Calculated properties

Crystal	Space group	Case	Method	Calculated widest gap near the Fermi level [eV]	Calculated gap between filled and empty levels [eV]	Net spin moment of the cell [μB]	Largest spin moment on one atom [μB]	lab value
cubic MgTe	No. 216	Zr replacing Mg, 1/16 substitution	PBEsol0	2.080	1.851	2	1.185	undoped MgTe (F-43m): band gap = 3.5 eV (quoted in the Experimental column of Table 1)
trigonal ZrSn3S8	No. 156	In replacing Sn (site 1 of 3), 1/9 substitution	HSE06+D3(BJ)	1.631	0.000	1	0.113	-